{"formula": "SrAl2Cl8", "sg": "I41/acd", "xc": "HSE", "ion-clamped dielectric constant": 2.42, "index of refraction (n)": 1.55, "birefringence Δn": 0.009, "sub-gap reflectivity R": 0.047, "electronic part of the polarisability (αel) [Å³ per formula unit]": 24.8}
{"formula": "CsNH2SO3", "sg": "Pnma", "xc": "HSE", "ion-clamped dielectric constant": 2.29, "index of refraction (n)": 1.51, "birefringence Δn": 0.028, "sub-gap reflectivity R": 0.042, "electronic part of the polarisability (αel) [Å³ per formula unit]": 8.64}
{"formula": "K2SnSe3", "sg": "P-1", "xc": "HSE", "ion-clamped dielectric constant": 4.20, "index of refraction (n)": 2.05, "birefringence Δn": 0.141, "sub-gap reflectivity R": 0.119, "electronic part of the polarisability (αel) [Å³ per formula unit]": 24.0}
{"formula": "Be2GeSiP4", "sg": "I-4", "xc": "r²SCAN", "ion-clamped dielectric constant": 9.15, "ionic dielectric constant": 1.18, "index of refraction (n)": 3.02, "birefringence Δn": 0.006, "sub-gap reflectivity R": 0.253, "electronic part of the polarisability (αel) [Å³ per formula unit]": 23.8}
{"formula": "Eu(BH4)2", "sg": "Pbcn", "xc": "r2SCAN and HSE06", "ion-clamped dielectric constant": 2.93, "index of refraction (n)": 1.71, "birefringence Δn": 0.042, "sub-gap reflectivity R": 0.069, "electronic part of the polarisability (αel) [Å³ per formula unit]": 9.82, "wavenumber of the highest-lying longitudinal polar phonon [cm⁻¹]": 2460}
{"formula": "Bi13O20", "sg": "I23", "xc": "HSE", "ion-clamped dielectric constant": 5.64, "index of refraction (n)": 2.38, "birefringence Δn": 0.000, "sub-gap reflectivity R": 0.166, "electronic part of the polarisability (αel) [Å³ per formula unit]": 79.7}
{"formula": "antifluorite Mg2Sn", "expt.": "electronic permittivity = 16.4 (near-infrared refractive index), refractive index = 4.2 (at 550 nm, approximate value)", "xc": "r²SCAN", "ion-clamped dielectric constant": 15.2, "ionic dielectric constant": 6.94, "index of refraction (n)": 3.90, "birefringence Δn": 0.000, "sub-gap reflectivity R": 0.350, "electronic part of the polarisability (αel) [Å³ per formula unit]": 15.2}
{"formula": "Ga2Ge2O7", "sg": "P21/c", "xc": "r²SCAN", "ion-clamped dielectric constant": 3.35, "ionic dielectric constant": 7.92, "index of refraction (n)": 1.83, "birefringence Δn": 0.009, "sub-gap reflectivity R": 0.086, "electronic part of the polarisability (αel) [Å³ per formula unit]": 13.8}
{"formula": "Ag3Sc(PO4)2", "sg": "C2/m", "xc": "r²SCAN", "remark": "has imaginary modes", "ion-clamped dielectric constant": 3.74, "index of refraction (n)": 1.93, "birefringence Δn": 0.082, "sub-gap reflectivity R": 0.101, "electronic part of the polarisability (αel) [Å³ per formula unit]": 20.2, "wavenumber of the highest-lying longitudinal polar phonon [cm⁻¹]": 1161}
{"formula": "Nd2TeS2", "sg": "P-3m1", "xc": "HSE", "ion-clamped dielectric constant": 6.76, "index of refraction (n)": 2.60, "birefringence Δn": 0.019, "sub-gap reflectivity R": 0.198, "electronic part of the polarisability (αel) [Å³ per formula unit]": 22.6}
{"formula": "Zn5Te4S", "sg": "Imm2", "xc": "HSE", "ion-clamped dielectric constant": 6.99, "index of refraction (n)": 2.64, "birefringence Δn": 0.014, "sub-gap reflectivity R": 0.204, "electronic part of the polarisability (αel) [Å³ per formula unit]": 41.6}
{"formula": "Suzuki-type Li6MgBr8", "sg": "Fm-3m", "xc": "HSE", "ion-clamped dielectric constant": 3.20, "index of refraction (n)": 1.79, "birefringence Δn": 0.000, "sub-gap reflectivity R": 0.080, "electronic part of the polarisability (αel) [Å³ per formula unit]": 33.4}